Calculated properties

Calculations on AlGaInN₃ (Cm, No. 8) (+1.2% uniaxial strain parallel to [100]) with PBE yield an atomic volume of 12.7 Å³/atom.
Calculations on CuInSiO4 (I212121) (at 3 GPa) with r2SCAN yield an atomic volume of 11.5 Å³/atom.
With PBEsol, we obtain for ordered CdSe₀.₅Te₀.₅ (R3m, No. 160) (-3% isotropic strain within the (0001) plane) an atomic volume of 30.1 Å³/atom.
With PET-OMat-S (machine-learned potential), we obtain for Sn₄GeSTe₄ (R3m, No. 160) (+2% isotropic strain within the (112̄0) plane) an atomic volume of 31.5 Å³/atom.
With PET-OMat-S (machine-learned potential), we obtain for GaAlSbBi (P3m1, No. 156) (+1.5% isotropic strain within the (0001) plane) an atomic volume of 32.6 Å³/atom.
With rigid-ion Morse (force field), we obtain for Ti₂CoMnO₆ (R3, No. 146) (remark: not the ground state) an atomic volume of 10.9 Å³/atom.
Experiment gives unstrained GaN (P63mc) a volume of 11.52 Å³/atom (diffraction). With PBE, we obtain for GaN (+2.4% isotropic strain within the (112̄0) plane) an atomic volume of 12.6 Å³/atom.
With SevenNet-l3i5 (machine-learned potential), we obtain for NbV3O8 (C222) an atomic volume of 12.2 Å³/atom.